PBEsol predicts that Hf2 S8 Ti1 Zr1 (Pmm2) (external pressure of 4.5 GPa) has a volume of 18.5 Å³/atom.
revPBE predicts that As2 Ga1 In1 (Aem2) (uniaxial strain ε = -0.5% along [001]) has a volume of 27.8 Å³/atom.
Stillinger-Weber (force field) gives Cd1 Hg1 S1 Te1 (R3m) a volume of 29.1 Å³/atom.
r2SCAN predicts that rock-salt NbC (Fm-3m) has a volume of 11.2 Å³/atom. In experiments on NbC (Fm-3m), the volume is 11.16 Å³/atom (diffraction).
PET-OMat-S+D3(BJ) (machine-learned potential) gives Mg3ZnTe4 (P-43m) a volume of 31.8 Å³/atom.
AM05 gives Mg1 O4 Zn3 (P3m1) a volume of 11.9 Å³/atom.
PBEsol+D3 gives Ga1 In1 P2 (P3m1) a volume of 22.7 Å³/atom.
SevenNet-l3i5 (machine-learned potential) predicts that Al1 Cd1 In1 Te4 (I-4) has a volume of 35.4 Å³/atom.